First-principles data

As measured, OPd (P42/mmc) has a formation enthalpy of -27.6 kcal/mol (298 K). We ran MACE-MPA-0 (machine-learned potential) on palladinite (OPd) and found that its E_f is -0.58 eV atom⁻¹. In the lab, N2OSi2 (Cmc21) shows a volume of 11.82 Å³/atom (diffraction). When N2OSi2 (space group Cmc21, #36) is calculated with PBEsol, the cell volume per atom is 11.8 Å³/atom. As measured, CSi (F-43m) has a band gap of 2.3 eV (3C, indirect). When 3C-CSi (space group F-43m, #216) is calculated with GW (G₀W₀@PBE), the computed band gap Eg is 2.14 eV. We ran PBEsol on Ga2InO6Sc (space group R3, #146) (at the lattice parameters of ScAl2InO6) and found that its computed band gap Eg is 3.35 eV.